PBEsol predicts that a neutral missing potassium atom (VK) (next to 4 Bi, 1 K, 3 Na and 3 Rb) in Bi2K3Na2Rb (No. 156) (vs. pure elements, 32 atoms/cell) has an E_f of 1.08 eV.

r2SCAN gives the (100) C3Mg2 surface (No. 12) (9.3 Å slab) an electron affinity (EA) of 3.01 eV.

r2SCAN gives the (010) surface of Cd4HgSeTe4 (Cm) (6.8 Å film) an electron affinity (EA) of 3.78 eV.

HSE12s gives Al3Pt (No. 62) (remark: doubtful) a N(E) within ~0.4 eV of EF of 0.205 states/eV per atom.

PBEsol gives N8Sc3Ti5 (No. 166) an average volume per atom of 9.9 A^3/atom.

HSE06 predicts that CoNi3Pt2 (No. 8) has a magnetic moment per atom of 0.92 μB per atom.

r2SCAN+rVV10 predicts that a neutral native carbon interstitial (C_i) in C6CrTa5 (No. 2) (periodic cell with 36 atoms) has a N(E) within ~0.4 eV of EF of 0.282 states/eV per atom, a spin polarisation of the electronic states near the Fermi level of 4.54 %, a total spin magnetic moment of the cell of 6.82 μB and a largest single-site spin moment (m_max) of 2.389 μB.

PBEsol gives the (001) AsMgPd2 surface (No. 63) (14.4 Å slab) a vacuum work function of 4.21 eV.

PBEsol+DMFT gives Co2LaO5Sr (No. 123) a max. long-lived d moment (PM state) of 2.927 μB and an instantaneous d-shell moment (maximum over sites) of 3.019 μB.

r2SCAN gives aluminum substituting for platinum (AlPt) in LaPdPt2Si2 (No. 12) (substituted fraction x = 1/8) an energy of substitution of 1.56 eV.

PBEsol predicts that the (001) AuGa5Ti6 surface (No. 71) (5.9 Å slab) has a vacuum work function of 4.07 eV.

r2SCAN-L gives ordered Ge2.5Si4.5C (No. 25) a N(E) within ~0.4 eV of EF of 0.033 states/eV per atom.

PBEsol predicts that As2BaNi2O8 (No. 148) has a largest single-site spin moment (m_max) of 1.565 μB. As measured, it has an ordered moment of 2 μB (for Ni, 4.2 K, neutron diffraction).

LDA predicts that the (110) AuInSb surface (No. 216) (9.4 Å slab) has a vacuum work function of 4.52 eV.

PBEsol gives a neutral missing copper atom (VCu) in BCuSc (No. 63) (vs. pure elements, 30 atoms/cell) an E_f of 1.28 eV.

PBEsol+DMFT predicts that the (10-10) AsCoNi surface (No. 189) (5.2 Å slab) has a max. long-lived d moment (PM state) of 0.586 μB, an instantaneous d-shell moment (maximum over sites) of 1.494 μB and a ratio of the quasiparticle effective mass to the band mass of 1.915.

r2SCAN gives the (11-20) GeNiO3 surface (No. 148) (7.4 Å slab) a surface energy of 1.64 J/m2.

SCAN+rVV10 predicts that S2Sc6Te3 (No. 5) has an average volume per atom of 23.2 A^3/atom.

WC predicts that P2Zn (No. 33) has a calculated energy band gap of 1.49 eV. Experiment gives P2Zn (β, monoclinic) a band gap of 1.6 eV (single crystal, exciton series limit, exciton absorption series).

PBEsol gives indium substituting for cobalt (InCo) in CoCu2O5Si (No. 12) (substituted fraction x = 1/4) (remark: doubtful) an energy of substitution of -1.45 eV.

mBEEF predicts that copper substituting for gallium (CuGa) in CGaTi2 MAX phase (No. 194) (with 25% copper) has a N(E) within ~0.4 eV of EF of 0.482 states/eV per atom.

optB88-vdW gives a neutral copper-on-nickel antisite defect (CuNi) (site 3 of 3) in Au2CuNi3Sn2 (No. 6) (periodic cell with 32 atoms) a N(E) within ~0.4 eV of EF of 0.541 states/eV per atom.

LDA gives a (100) film of FeIr2Rh (about 8 Å thick ({110} on the underlying tetragonal axes)) a N(E) within ~0.2 eV of EF of 1.287 states/eV per atom, a spin polarisation of the electronic states near the Fermi level of -1.89 % and a largest single-site spin moment (m_max) of 2.916 μB.

r2SCAN predicts that a (10-11) film of VSn (about 8 Å thick, with Ge for the outermost Sn) (remark: doubtful) has a N(E) within ~0.2 eV of EF of 0.647 states/eV per atom, a spin polarisation of the electronic states near the Fermi level of 18.60 % and a largest single-site spin moment (m_max) of 2.342 μB.